Simulation summary

PBEsol run on delta-MgB2H8, under biaxial strain of -0.5% in the (100) plane finished: volume = 8.4 Å³/atom
PBE run on Rb4SnO4 (space group P-1, triclinic), +2% strain applied along the [100] axis finished: volume = 23.9 Å³/atom; vs measured: unstrained Rb4SnO4 (P-1): volume 22.45 Å³/atom (293 K, diffraction)
LDA run on PtNi3Al4 (space group P4/mmm, tetragonal), under biaxial strain of +1.6% in the (001) plane finished: volume = 12.1 Å³/atom
revPBE run on ordered Cd0.4Mg0.6Se0.4Te0.6 (space group Cm, monoclinic) finished: volume = 33.1 Å³/atom